crystal; symmetry; case; method; remark; theoretical energy gap [eV]; measured
monoclinic Ba1 H6 Te1; C2; -; HSE06 hybrid DFT; -; 1.98; -
GaAl4BP6; Cm; +3% uniaxial strain along [010]; evGW0@r2SCAN; -; 1.92; -
TiPtO4; Imm2; -; HSE06+D3(BJ); doubtful; 1.53; -
Cs2Rb2KCuSb2; R-3m; -; HSE06 hybrid DFT; -; 1.33; -
monoclinic Ga4 S3 Se2 Te1; Cm; in the unit cell of In4S3Se2Te; rev-vdW-DF2; doubtful: the gap is so narrow that the bands may be crossed or inverted; 0.11; -
orthorhombic C6H13ClN2; Cmc2_1; P = 2 GPa; DD-RSH-CAM; -; 8.41; -
orthorhombic Cu2 S2 Sn1 Te1; Imm2; -; evGW@r2SCAN; -; 0.19; -
D019 trititanium aluminide; -; (11-20) in-plane biaxial strain of +0.5%; N12; -; 0.00; unstrained Ti3Al (P63/mmc): band gap = 0 eV (metallic, no gap)
rhombohedral Co3 Fe1 Sc2; R-3m; +1.6% (0001) biaxial strain, out-of-plane dimension fixed; HSE06 hybrid DFT; -; 0.00; -
monoclinic C10H24P2O4; C2/m; under uniaxial strain of -2% in the [001] direction; HSE06+D3(BJ); -; 4.92; -
orthorhombic Au2 Cu3 In2 Ni1; Amm2; -; r2SCAN meta-GGA; -; 0.00; -
MoO3-II; P21/m; +3% uniaxial strain along [100]; HSE06 hybrid DFT; -; 3.80; unstrained MoO3 (orthorhombic alpha-MoO3, Pnma): band gap = 3.2 eV
rhombohedral ordered Hf0.75Zr0.25S2; R-3m; -; r2SCAN0; -; 2.59; -
half-Heusler ErNiSb; -; -; GGA-PBEsol; -; 0.00; -
rhombohedral Cd1 Cl6 K2 Sn1; R3; -; r2SCAN+D3(BJ); -; 2.64; -
rhombohedral Ba1 Ge7 P12; R-3; (0001) in-plane biaxial strain of +2%; TASK; -; 1.54; unstrained Ba1 Ge7 P12 (R-3): band gap = 1.6 eV (powder, diffuse reflectance)